According to PBEsol, NbV$_4$Si$_3$ in I4/mcm ((001)-plane biaxial strain: +1.2%) has a volume of 14 Å³/atom.
At the PBEsol level, ZrCoBi in F-43m shows a volume of 19 Å³/atom.
At the PET-OMat-S (machine-learned potential) level, ZnV2O4 in I41/amd (remark: doubtful) shows a volume of 11 Å³/atom. Measurements on ZnV2O4 (Fd-3m) find a volume of 10.62 Å³/atom (diffraction).
At the r2SCAN level, Cs$_2$KInI$_6$ in Fm-3m ((001)-plane biaxial strain: -1.2%) shows a volume of 48 Å³/atom.
According to PBE, antifluorite K$_2$Te (at a pressure of 2 GPa) has a volume of 42 Å³/atom. In the lab, K2Te (Fm-3m) at ambient pressure shows a volume of 45.15 Å³/atom (diffraction).
According to PBEsol, CaPd$_2$As$_2$ in I4/mmm ((001)-plane biaxial strain: -1.5%) has a volume of 18 Å³/atom.
At the LDA level, TiCo in Pm-3m ((001)-plane biaxial strain: -3%) (remark: not the ground state) shows a volume of 12 Å³/atom.
According to PBE, MgZnO$_2$ in P3m1 ((11-20)-plane biaxial strain: -1.5%) has a volume of 12 Å³/atom.